Calculated properties

Calculations on ordered Zr₁.₅Ti₀.₅B (Cm, No. 8) with r²SCAN yield a near-Fermi-level density of states (DOS, window half-width ≈ 0.4 eV) of 0.755 states/eV per atom, a Voigt–Reuss–Hill shear modulus of 78.76 GPa, an E_Hill of 197.0 GPa, a mixing enthalpy with respect to C2/m Zr₂B and C2/m Ti₂B of 39.33 meV per atom, a Poisson's ratio (Voigt–Reuss–Hill average) of 0.251 and a longitudinal wave velocity of the polycrystalline aggregate of 6.310 km/s.
With BEEF-vdW, we obtain for LaFeSi2 (Cmcm) a near-Fermi-level density of states (DOS, window half-width ≈ 0.2 eV) of 0.545 states/eV per atom.
With SCAN, we obtain for NaAsS₂ (Cc, No. 9) a computed largest spacing between adjacent energy levels near the Fermi level of 1.783 eV and a computed HOMO-LUMO gap of 1.783 eV. Measurements on NaAsS2 (P21/c) find a band gap of 2.23 eV.
With r²SCAN, we obtain for the (100) surface of Pd6ZnSi (I4/mmm) (10.1 Å film) an electron work function of 4.88 eV.
Calculations on neutral antisite Co on the Ir sublattice in CoIrFe₄Si₂ (P-4m2, No. 115) (vs. pure elements, 32 atoms/cell) with r²SCAN yield an energy of formation of 0.26 eV.
Calculations on NiAgCu3 (Cm) with HISS yield a total magnetic moment per atom of 0.19 μB per atom.
Calculations on a substitutional Sb impurity at the Pb site (9-fold site) in Pb₃Sr₅F (Fmmm, No. 69) (1 of 12 replaced) with vdW-DF3-opt2 (remark: doubtful: it includes the strain energy of another functional's geometry) yield an energy of substitution of -1.28 eV.
Calculations on a (11-20)-oriented surface of AlCo (P3m1, No. 156) (film 5.3 angstroms in thickness) with GGA-PBEsol yield a surface energy per unit area of 1.88 J m-2.
With PET-OMat-S (machine-learned potential), we obtain for a neutral vacant Cu site (6-fold site) in Cu₇LaO₁₂ (Im-3, No. 204) (vs. pure elements, 40 atoms/cell) an energy of formation of 3.46 eV.
With r²SCAN, we obtain for the (110) surface of CaZnSn (F-43m) (9.3 Å film) (remark: doubtful: the gap is so narrow that the bands may be crossed or inverted) a computed band gap Eg of 0.07 eV.
With r²SCAN, we obtain for a neutral La-on-Au antisite in LaAuAl (Imm2) (24-atom cell) a near-Fermi-level density of states (DOS, window half-width ≈ 0.4 eV) of 0.657 states/eV per atom.
With r²SCAN, we obtain for a (1 0 0)-oriented surface of ordered In₀.₈Ga₀.₂As₀.₄Sb₀.₆ (I-4m2, No. 119) (film 4.4 angstroms in thickness) a mean nearest-neighbor separation of 2.650 Å, a vertical distance between the film's topmost and bottommost nuclei of 3.399 Å and a shortest interatomic contact of 2.391 Å.
Calculations on neutral antisite Al on the B sublattice in Al₂ScB₆ (P6/mmm, No. 191) (vs. pure elements, 54 atoms/cell) with optB88-vdW (remark: doubtful: it includes the strain energy of another functional's geometry) yield an energy of formation of 3.93 eV.
Calculations on MoCu2Ru2Ni3 (Pmm2) with vdW-DF2 yield a cell volume per atom of 13.7 Å^3/atom.
With r²SCAN, we obtain for a neutral Se-on-Te antisite (next to 3 Cd and 1 Mg) in MgCd4Se2Te3 (Cm) (30-atom cell, from the pure elements) an energy of formation of -0.45 eV.
With HSE, we obtain for a substitutional N impurity at the O site in AcOH (F-43m, No. 216) (1 of 8 replaced) a computed largest spacing between adjacent energy levels near the Fermi level of 2.546 eV, a total spin moment per cell of 1 μB and a maximum site-projected spin moment of 0.557 μB.
With MACE-MPA-0 (machine-learned potential), we obtain for a substitutional Ca impurity at the Sr site in AgAuSr (Pnma, No. 62) (1 of 8 replaced) an energy of substitution of 0.07 eV.
With HSE, we obtain for a substitutional Zn impurity at the Ga site (site 2 of 5) in Ga₅InN₅As (Cm, No. 8) (1 of 15 replaced) a near-Fermi-level density of states (DOS, window half-width ≈ 0.4 eV) of 0.022 states/eV per atom.
Calculations on Si substituting for Ga (site 4 of 5) in In3Ga5Se6S2 (Pm) (1 in 10) with rVV10 yield a computed HOMO-LUMO gap of 0.000 eV.
Calculations on a (1 0 0)-oriented surface of ordered Mg₀.₄Hg₀.₂Zn₀.₄Te (Imm2, No. 44) (film 6.7 angstroms in thickness) with HISS yield a computed band gap Eg of 2.82 eV.
With MACE-MPA-0 (machine-learned potential), we obtain for Mo₄Sc₃ (I4/mmm, No. 139) a min. optical phonon freq. at Γ (imag. as negative) of 61.06 1/cm.
Calculations on the (100) surface of La3Cu2Sn2 (Immm) (10.9 Å film) with HSE yield a near-Fermi-level density of states (DOS, window half-width ≈ 0.2 eV) of 0.597 states/eV per atom, a spin polarisation in the vicinity of the Fermi level of 42.17 % and a maximum site-projected spin moment of 0.338 μB.
With HSE, we obtain for the (100) surface of CsRbTlSb (Imm2) (9.2 Å film) (remark: doubtful: it includes the strain energy of another functional's geometry) a surface energy per unit area of 0.17 J m-2.
With GGA-PBEsol, we obtain for NaPoSeS (F222, No. 22) a cell volume per atom of 25.0 Å^3/atom.
With GGA-PBEsol, we obtain for a (1 1 0)-oriented surface of Ag₃KTe₂ (C2/m, No. 12) (film 4.3 angstroms in thickness) an IP of 4.59 eV.
With GGA-PBEsol, we obtain for neutral antisite In on the vanadium sublattice in InNi₅V (P4/mmm, No. 123) (calculated in a cell of 28 atoms) a near-Fermi-level density of states (DOS, window half-width ≈ 0.4 eV) of 0.619 states/eV per atom.
Calculations on a (1 1 0)-oriented surface of ZnIr₂Hf (Fm-3m, No. 225) (film 6.6 angstroms in thickness) with r²SCAN yield a surface energy per unit area of 2.25 J m-2.
With r²SCAN, we obtain for Ta3Nb2VC6 (C2/m) a near-Fermi-level density of states (DOS, window half-width ≈ 0.4 eV) of 0.395 states/eV per atom.
With PET-OMat-S (machine-learned potential), we obtain for Ca₂NH (Fd-3m, No. 227) a cell volume per atom of 16.1 Å^3/atom. As measured, Ca2NH (Fd-3m) has a volume of 16.28 Å³/atom (293 K, diffraction).
Calculations on neutral interstitial Ar in Sn₄Ir₆La (P-6m2, No. 187) (vs. pure elements, 33 atoms/cell) with r²SCAN yield an energy of formation of 7.38 eV.
With r²SCAN, we obtain for a neutral vacant Au site (14-fold site) in Cu₄Au₈Ba (C2/m, No. 12) (calculated in a cell of 26 atoms) an avg. 1NN radial relaxation around the defect (+ outward, − inward) of -0.021 Å and a largest displacement magnitude among host-lattice atoms of 0.131 Å.
Calculations on a (10-10)-oriented surface of CuAu₂Y₃Mg₃ (P-62m, No. 189) (film 19.6 angstroms in thickness) with WC yield an electron work function of 2.59 eV.